Calculated properties

BaCaTi2O6 (space group P4/mmm) by PBE -> average volume per atom 12.4 Å³ per atom
vacancy-ordered double perovskite Cs2GeCl6 (space group Fm-3m) by MACE-MPA-0+D3(BJ) (machine-learned potential) -> average volume per atom 30.4 Å³ per atom; vs expt.: volume = 29.56 Å³/atom (diffraction)
Cs2Ca2Cl5Br (space group Cmmm) by PET-OMAD-S (machine-learned potential) -> average volume per atom 31.5 Å³ per atom
Co3Cu2 (space group Immm) by MACE-MPA-0 (machine-learned potential) -> average volume per atom 11.3 Å³ per atom
GeC5Si2 (space group Cm) by PET-OMat-S (machine-learned potential) -> average volume per atom 9.6 Å³ per atom
rock-salt MgS, under 5 GPa pressure by PBE -> average volume per atom 16.8 Å³ per atom; vs expt.: MgS (Fm-3m) at ambient pressure: volume = 17.61 Å³/atom (diffraction)
Sr2TiSnO6 (space group Fm-3m), (110) biaxial strain, ε = +0.5% by rigid-ion Morse (force field) -> average volume per atom 12.8 Å³ per atom
CaZn3O4 (space group P3m1) by PBE -> average volume per atom 13.5 Å³ per atom
InAlAsSb (space group R3m) by PET-OMAD-S (machine-learned potential) -> average volume per atom 28.6 Å³ per atom
Mo2SSe3 (space group P-3m1) by GFN1-xTB (tight binding) (remark: doubtful: it relaxed to a cell whose proportions differ from the given one's by over 8%) -> average volume per atom 19.7 Å³ per atom
Hf3ZrO8 (space group P-4m2), under 12 GPa pressure by MACE-MPA-0 (machine-learned potential) -> average volume per atom 10.7 Å³ per atom
chlorargyrite (AgCl) by SCAN -> average volume per atom 21.1 Å³ per atom; vs expt.: volume = 21.33 Å³/atom (diffraction)